Computed values

With r²SCAN, we obtain for Ta22TlGa5SnC16 (space group P3m1, #156) a volume per atom of 13.2 Å³/atom.
With r2SCAN+rVV10, we obtain for KAl2O2N (space group Amm2, #38) a mass per unit volume of 3.11 g/cm³, an energy above the convex hull of competing phases of 147 meV/atom and a cohesive energy (E_coh) of 5.46 eV atom⁻¹.
With r²SCAN, we obtain for the (01-12) face of LaTh2SbTe2 (space group P-3m1, #164) an adsorption energy of intact H2 (r²SCAN) of -0.19 eV.
Calculations on the (2 0 -1) face of Bi2SeS2 (space group P21/m, #11) with r2SCAN+D4 yield a surface energy σ of 0.31 J m-2.
With r²SCAN, we obtain for LiCu3TiTe4 (space group P-43m) a rigidity modulus of 17 GPa and a tensile modulus of 45 GPa.
Calculations on the (0 1 0) face of Bi2O(SeO3)(SeO4) (space group P-1, #2) with HSE06, as a correction to r2SCAN+rVV10 (remark: about 0.7 eV less on a face of like energy) yield a HSE06 ionization potential of 8.27 eV and an E_vac − E_CBM (HSE06, most stable face) of 3.83 eV.
Calculations on HgSiTe2 (space group I4/mcm, #140) with r2SCAN+rVV10 yield a surface energy weighted by Wulff facet area fractions of 0.26 J m-2, a largest {hkl} Wulff area fraction of 34 %, an equilibrium crystal shape (ECS) flatness of 1, a crystal elongation from the Wulff construction of 3.22, a sphericity of the equilibrium crystal shape of 0.82 and an energy of formation for a particle 5 nanometres in size of 0.068 eV atom⁻¹.
Calculations on ordered In0.8Ga0.2As (space group R3m, #160) with HSE06 yield a computed Eg (direct) of 0.35 eV and a computed SOC-corrected band gap of 0.23 eV. When In0.8Ga0.2As (alloy, zinc blende, F-43m) is measured, the band gap is 0.51 eV (film, 300 K, photoluminescence).
With r2SCAN+rVV10, we obtain for YPdTe2 (space group P-3m1, #164) an area-normalized exfoliation energy of 19.1 meV/Å².
With r²SCAN, we obtain for NbIr (space group P4/mmm) a magnetic moment per atom of 0.00 μB per atom.
Calculations on Pb7Hf3O20 (space group P2/c, #13) with r²SCAN yield a mass per unit volume of 9.63 g/cm³, an energy above the convex hull of competing phases of 16 meV/atom and a cohesive energy (E_coh) of 4.99 eV atom⁻¹.
Calculations on MgB4 (space group Pnma) with HSE06's gap, shifted by Allen-Heine-Cardona theory (r2SCAN) and a learned potential's expansion (of a structure that only it relaxed) yield a band gap energy Eg at room temperature (phonons calculated with r2SCAN) of 0.53 eV.
Calculations on Hf4Ta2Sn3C4 (space group P63/mmc, #194) with r²SCAN yield a magnetic moment per atom of 0.00 μB per atom.
With r2SCAN+U, we obtain for MgMnO2 (space group I41/amd, #141) a rigidity modulus of 94 GPa and a tensile modulus of 236 GPa.
Calculations on CaUZr22O24N16 (space group Pmm2, #25) with r2SCANh yield a ΔEf of -2.92 eV atom⁻¹.
Calculations on Ba3Mg2Sc2As2O5 (space group I4/mmm, #139) with r²SCAN yield a volume per atom of 18.6 Å³/atom.
With r2SCAN+rVV10, we obtain for ScInHfSe4 (space group P21/m, #11) a ΔEf of -1.42 eV atom⁻¹.
Calculations on beta-gallium selenide (temperature: 300, carriers: holes, doping: 19) with phonons at Γ and the response to a field (r2SCAN+rVV10) yield a static relative permittivity supplied to AMSET of 9.0 and an effective polar optical phonon energy of 31 meV.
Calculations on Ag5Cl (space group P-3m1, #164) with r²SCAN yield a bulk modulus B of 81 GPa.
With r²SCAN, we obtain for the (0001) face of Cu3Ti3O8 (space group R-3m, #166) a surface energy σ of 0.34 J m-2.
With r²SCAN, we obtain for the (0 1 0) face of diopside (calcium magnesium metasilicate) (space group C2/c, #15) a surface energy σ of 1.12 J m-2.
Calculations on Zr12PtC8Bi8 (space group R-3m, #166) with r²SCAN yield a ΔEf of -0.73 eV atom⁻¹.
Calculations on Mn5MoO13 (space group P-3, #147) with r2SCAN+U+rVV10 yield an area-normalized exfoliation energy of 10.6 meV/Å².
With r2SCAN+rVV10, we obtain for the (0 1 1) face of Ag2GeTeS2 (space group Imm2, #44) a surface energy σ of 0.38 J m-2.
With HSE06, we obtain for Ta2Co2GaAs (space group I-42d, #122) a HSE06 bulk modulus of 208 GPa, a shear modulus (HSE06) of 114 GPa and a HSE06 Young's modulus of 290 GPa.
With r²SCAN, we obtain for CsLa8AlTi3Ta8O40 (space group P-1, #2) a volume per atom of 16.0 Å³/atom.
With r2SCAN+rVV10, we obtain for the (1 0 0) face of Ba4CaTeO8 (space group Cmmm, #65) (remark: the crystal distorts in a learned potential) an ionisation energy I at the semilocal level of 3.76 eV and an electron affinity Eea calculated with a semilocal XC functional of 0.60 eV.
Calculations on a H interstitial defect in MnCo2Si3 (space group Cmmm, #65) with r²SCAN yield a H binding energy (one added atom) of -1.59 eV, a volume occupied by a single inserted H atom of 4.3 Å³ and a total magnetic moment of the cell with one extra H atom relative to the pristine cell of 0.72 μB.
Calculations on the (1 0 1) face of Ni2Pt9CuZn3Al (space group Pmmm, #47) with RPBE yield an adsorption energy of atomic hydrogen at the GGA-RPBE level of -0.51 eV, a RPBE adsorption energy of OH of 0.05 eV and a RPBE adsorption energy difference ΔE_H − ΔE_OH of -0.56 eV.
With HSE06, we obtain for Hf3SiO8 (space group P-43m, #215) a computed bandgap of 6.03 eV.
Calculations on the (0001) face of Ni7Cu5 (space group P63, #173) with r²SCAN (remark: on the NiCu2 side of (0001), next to Ni) yield a r2SCAN activation energy for dissociation of adsorbed H2 of 0.10 eV and a r2SCAN TS energy for H2 dissociation relative to the gas-phase molecule and clean surface of -0.38 eV.
Calculations on the (0001) face of Sc3WRe5 (space group R-3m, #166) with PBEsol yield a surface energy σ of 2.81 J m-2.